DFT results

Task: estimate the DFT (PBE) result for Ag3V(111) surface (space group Pm-3m, No. 221) (9.5 Å film).
Answer: γ_surf 0.9 J/m²

Task: estimate the DFT-LDA result for a free-standing 2D crystal of α-stannous oxide (1 layer).
Answer: IP 5.5 eV
Experimentally, SnO (P4/nmm) has an ionisation energy of 4.65 eV (film, p-type, measured in air, photoelectron spectroscopy in air).

Q: What does r2SCAN meta-GGA give for a neutral Al-on-Ta antisite in TiTa2NbAl12 (space group Pmmm) (32-atom cell)?
A: The mean outward NN displacement Δr around the defect is 0.020 Å and the maximum host-atom displacement is 0.040 Å.

Task: estimate the DFT (PBEsol) result for Ni2RuSi6 (space group Immm, No. 71).
Answer: mean density of states in a window of roughly ±0.2 eV centred on EF 0.239 states/eV per atom

Task: estimate the DFT (PBEsol) result for ZnCuNi2 (space group Fm-3m, No. 225) (remark: doubtful: it includes the strain energy of another functional's geometry).
Answer: formation energy from the elements -0.1 eV/atom

Task: estimate the DFT (PBEsol) result for a slab model of the (001) surface of Fe3Mn2 (about 13 Å thick ({310} on the underlying cubic axes), with Ti for the outermost Mn) (remark: doubtful).
Answer: mean density of states in a window of roughly ±0.2 eV centred on EF 1.114 states/eV per atom, spin polarization around the Fermi energy 31.61 % and highest spin magnetic moment among all atomic sites 2.123 Bohr magnetons

Q: What does PET-OMat-S (machine-learned potential) give for the (111) surface of NbCd3 (space group Pm-3m) (9.8 Å film)?
A: The γ_surf is 1.2 J/m².

Q: What does AM05 give for WP2 (space group Cmc21)?
A: The mean density of states in a window of roughly ±0.2 eV centred on EF is 0.181 states/eV per atom.

Q: What does DFT-LDA give for Mg2AlIn (space group P2/m)?
A: The mean density of states in a window of roughly ±0.4 eV centred on EF is 0.389 states/eV per atom.

Q: What does DFT (PBEsol) give for phosphorus substituting for tellurium (P_Te) (next to 3 Cd and 1 Mg) in Cd5MgSe3Te3 (space group P3m1, No. 156) (1 in 9)?
A: The unit cell dimension a is 4.395 Å, the cell length c is 21.76 Å, the avg. dopant–NN distance (4 neighbors) is 2.483 Å and the per-atom volume change ΔV/V0 is -2.073 %.

Q: What does DFT (PBEsol) give for Al10WTa (space group P312, No. 149) (remark: doubtful)?
A: The mean density of states in a window of roughly ±0.4 eV centred on EF is 0.283 states/eV per atom.

Q: What does r2SCAN meta-GGA give for LiHg3(0001) surface (space group P6_3/mmc, No. 194) (12.0 Å film) (remark: doubtful)?
A: The mean density of states in a window of roughly ±0.2 eV centred on EF is 0.407 states/eV per atom.

Task: estimate the r2SCAN meta-GGA result for AlGaInAs3(010) surface (space group Imm2, No. 44) (4.1 Å film).
Answer: calculated minimum direct energy gap 1.708 eV

Task: estimate the DFT (PBE) result for dimanganese phosphide (space group P-62m, No. 189).
Answer: mean density of states in a window of roughly ±0.4 eV centred on EF 0.859 states/eV per atom, spin polarization around the Fermi energy 27.40 % and highest spin magnetic moment among all atomic sites 2.606 Bohr magnetons
As measured, Mn2P (P-62m) has an ordered moment of 1.68 μB (hexagonal, for Mn, 4.2 K, Mn II site).

Q: What does vdW-DF give for a free-standing 2D crystal of palladium thiophosphate (space group P-3m1, No. 164) (2 layers)?
A: The calculated band gap is 1.6 eV.
In experiments on Pd3P2S8 (P-3m1), the optical gap is 2.57 eV (nanostructure, 2 layers, UV-Vis absorption onset).

Q: What does DFT (PBEsol) give for Cd2AsCl(11-20) surface (space group P3m1, No. 156) (8.9 Å film)?
A: The calculated minimum direct energy gap is 0.694 eV.